DFT results

With r²SCAN+SOC, we obtain for MnRh2Cd4 [P4/mmm] a density of electronic states g(E) within roughly 0.4 eV on either side of the Fermi level of 0.467 states/eV per atom, a largest local spin magnetic moment μ_spin of 4.118 μB and a maximum magnitude of the site-projected orbital moment of 0.010 μB. Calculations on ZrTi3B2 [P1] (P1 order with 41% unlike pairs) with DFT-PBEsol yield an atomic volume of 13.6 Å³ per atom. Experimentally, Mg2GeO4 (Fd-3m) has a volume of 10.01 Å³/atom (diffraction). Calculations on Mg2GeO4 [Imma] with DFT-r2SCAN yield an atomic volume of 10.2 Å³ per atom. With DFT-r2SCAN, we obtain for MgLaPtIn3 [Pmma] (-3% biaxial strain in the (001) plane) an atomic volume of 22.4 Å³ per atom. Calculations on Fe4MnCoPt4Ni2 [P4mm] with DFT-r2SCAN yield a density of electronic states g(E) within roughly 0.4 eV on either side of the Fermi level of 0.695 states/eV per atom, a spin polarization around the Fermi energy of -58.71 % and a largest local spin magnetic moment μ_spin of 3.853 μB. Calculations on Mn3FePt4 [P2/m] with PET-OMat-S (machine-learned potential) yield an atomic volume of 14.7 Å³ per atom. Calculations on InSbSeTe2 [R3m] (at 8 GPa) with rev-vdW-DF2 yield an atomic volume of 26.1 Å³ per atom. Calculations on CuVF6 [R-3] with CHGNet 0.3.0 (machine-learned potential) yield an elastic tensor component C11 of -9.58 GPa, an elastic tensor component C12 of -12.57 GPa, an elastic tensor component C13 of -4.16 GPa, an elastic tensor component C33 of 30.51 GPa and an elastic tensor component C44 of -20.36 GPa.